Simulation summary

A (100) slab of titanium dioxide(B) (C2/m) (d_slab = 11.8 Å) was studied in DFT-PBE, where its valence band maximum below the vacuum level equals 7.51 eV. In the lab, TiO2 (phase not stated) shows an ionisation energy of 7.3 eV. Within DFT-PBE, Fe3Si (Pm-3m) is found to have a computed energy band gap of 0.00 eV. In experiments on Fe3Si (Fm-3m), the band gap is 0 eV (metallic, no gap). Within HSE06@PBE, a nanosheet of SiH (P-3m1) (2 ML) is found to have a computed energy band gap of 2.84 eV. Re2CrMoO12 (I4/mmm) was studied in DFT-r2SCAN, where its E_f equals -1.73 eV per atom. Sc2YN3 (I4/mmm) was studied in DFT-PBEsol, where its density of electronic states g(E) within roughly 0.2 eV on either side of the Fermi level equals 0.026 states/eV per atom. Within SevenNet-0+D3(BJ) (machine-learned potential), a V_O^{0} center in Bi2O2S (bismuth oxysulfide) (Fmmm) (pure-element reservoirs, 25-atom supercell) is found to have a formation energy E_f of 3.33 eV. Within DFT-PBE, a (111) slab of antifluorite diiridium phosphide (d_slab = 6.5 Å) is found to have a surface formation energy of 1.83 J/m^2. Within r2SCAN+rVV10, ordered WGe0.5Si1.5 (Aem2) (remark: doubtful: it includes the strain energy of another functional's geometry) is found to have an E_f of -0.20 eV per atom. Within SCAN, the (001) surface of Cd2P3I (C2/c) (7.4 Å film) (remark: doubtful: it includes the strain energy of another functional's geometry) is found to have a surface formation energy of 0.72 J/m^2. Within DFT-PBE, a (11-20) slab of HfNbN2 (P-3m1) (d_slab = 7.5 Å) is found to have a density of electronic states g(E) within roughly 0.2 eV on either side of the Fermi level of 0.681 states/eV per atom. NbMoCo4 (F-43m) was studied in vdW-DF-cx, where its density of electronic states g(E) within roughly 0.4 eV on either side of the Fermi level equals 1.655 states/eV per atom. A Sn_Ge center in ThGeTe (I4/mmm) (Sn doping level: 10%) was studied in DFT-r2SCAN (remark: doubtful), where its density of electronic states g(E) within roughly 0.4 eV on either side of the Fermi level equals 0.204 states/eV per atom. A neutral Cd-on-Cr antisite in spinel CdCr2Se4 (Fd-3m) (28-atom cell, from the pure elements) was studied in DFT-r2SCAN, where its formation energy E_f equals 1.78 eV. A (10-10) slab of Cd6Te5Se (P31m) (d_slab = 20.8 Å) was studied in SCAN (remark: doubtful: it includes the strain energy of another functional's geometry), where its surface formation energy equals 0.24 J/m^2. Within DFT-PBEsol, cubic europium(II) fluoride is found to have a computed energy band gap of 0.00 eV. Within PET-OMat-S (machine-learned potential), a (100) slab of CoNiSi2 (P2_1) (d_slab = 4.4 Å) is found to have a surface formation energy of 1.27 J/m^2. A P_Si center in naquite (iron monosilicide) (P doping level: 25%) was studied in DFT-PBEsol, where its net magnetic moment of the simulation cell (spin only) equals 1 μB and its maximum local spin moment equals 0.291 μB. The (10-10) surface of NbC (P63/mmc) (12.8 Å film) was studied in PET-MAD-S 1.6 (machine-learned potential), where its surface formation energy equals 2.31 J/m^2. When NbC (Fm-3m) is measured, the mean surface energy is 2.35 J/m². An Al_Sn center (site 2 of 2) in Sn2GeSiO8 (Pm) (Al doping level: 12.5%) was studied in DFT-PBE (remark: doubtful), where its net magnetic moment of the simulation cell (spin only) equals 0.306 μB and its maximum local spin moment equals 0.030 μB. A V_Si^{0} center (next to 1 Ge, 4 Si and 5 W) in W3GeSi5 (Fmm2) (27-atom supercell) was studied in DFT-PBEsol, where its density of electronic states g(E) within roughly 0.4 eV on either side of the Fermi level equals 0.335 states/eV per atom. Within DFT-PBE, LiMnAs (P4/nmm) is found to have a density of electronic states g(E) within roughly 0.4 eV on either side of the Fermi level of 0.127 states/eV per atom and a maximum local spin moment of 4.076 μB. Measurements on LiMnAs (P4/nmm) find an ordered moment of 3.72 μB (for Mn, at 1.6 K, by neutron diffraction, on a powder). PdNiGe (P4/nmm) was studied in DFT-PBEsol, where its density of electronic states g(E) within roughly 0.4 eV on either side of the Fermi level equals 0.208 states/eV per atom. A (001) slab of LaNbO4 (lanthanum niobate) (I4_1/a) (d_slab = 14.7 Å) was studied in DFT-r2SCAN (remark: doubtful: it includes the strain energy of another functional's geometry), where its surface formation energy equals 0.81 J/m^2. A (111) slab of bcc tungsten (d_slab = 4.6 Å) was studied in DFT-PBE (remark: doubtful: it includes the strain energy of another functional's geometry), where its surface formation energy equals 3.53 J/m^2. In the lab, W (bcc, Im-3m) shows a mean surface energy of 2.8 J/m².